First-principles data

CrRhF6 (P-31c) by PBEsol -> atomic volume 11.2 Å³/atom
Ni4Cu5Sn3 (P3m1), -0.5% biaxial strain in the (11-20) plane by PET-OMat-S (machine-learned potential) -> atomic volume 13.6 Å³/atom
RhCu₇ (Fm3̄m) by PET-OMat-S (machine-learned potential) -> atomic volume 12.2 Å³/atom
Rb₂LiAuH₆ (I4/mmm) by PBEsol -> atomic volume 15.3 Å³/atom
Pt₇Cu (Fm3̄m), at 2.5 GPa by PET-OMAD-S (machine-learned potential) -> atomic volume 14.5 Å³/atom; vs observed: Pt7Cu (Fm-3m) at ambient pressure: volume = 14.77 Å³/atom (diffraction)
Ba₂NiCu₃Si₂ (P3m1) by MACE-MPA-0 (machine-learned potential) -> atomic volume 21.7 Å³/atom
pyrochlore Ca₂Ru₂O₇ by SevenNet-0 (machine-learned potential) -> atomic volume 12.4 Å³/atom
Ba₂CoAgN (P4/mmm) by MS0 -> atomic volume 23.7 Å³/atom
Ti₆IrBi (Pm3̄) by vdW-DF-C09 -> atomic volume 16.6 Å³/atom
PbSnSeTe (Pmm2) by r²SCAN -> atomic volume 31.4 Å³/atom
FeCo₄In₅ (P4/mmm) by MACE-MPA-0 (machine-learned potential) -> atomic volume 15.5 Å³/atom
SnPbSe₂ (P4/mmm) by r²SCAN -> atomic volume 28.4 Å³/atom
GeO (P4/nmm) by r2SCAN+rVV10 -> atomic volume 14.0 Å³/atom
Ga₄BP₅ (R3m) by HSE06 -> atomic volume 18.6 Å³/atom
Sc₂O (P3̄m1) by r²SCAN -> atomic volume 15.7 Å³/atom
SbAlCl₆ (C2/m), +0.5% biaxial strain in the (010) plane by HSE06+D3 -> atomic volume 32.4 Å³/atom
CaSbSe2F (P4/nmm) by LDA -> atomic volume 21.7 Å³/atom
MgLaPtIn₃ (Pmma), -4.5% biaxial strain in the (001) plane by PBEsol -> atomic volume 21.5 Å³/atom
α-MoB₂ by r²SCAN -> atomic volume 8.8 Å³/atom; vs observed: volume = 8.36 Å³/atom (diffraction)
Hg₂SiGe₂ (Cm) by r²SCAN -> atomic volume 24.6 Å³/atom
Li₂HgBr₄ (I4̄) by r2SCAN+SOC -> atomic volume 29.1 Å³/atom
ordered Cd₀.₇₅Mg₀.₂₅S₀.₅Se₀.₅ (Cmmm), +1% uniaxial strain along [010] by PBEsol -> atomic volume 20.6 Å³/atom
ordered Ga₀.₇₅Al₀.₂₅P₀.₂₅Sb₀.₇₅ (R3m), +0.5% biaxial strain in the (0001) plane by PET-OMAD-S (machine-learned potential) -> atomic volume 26.7 Å³/atom
PbSiGe2 (Amm2) by MS1 -> atomic volume 26.1 Å³/atom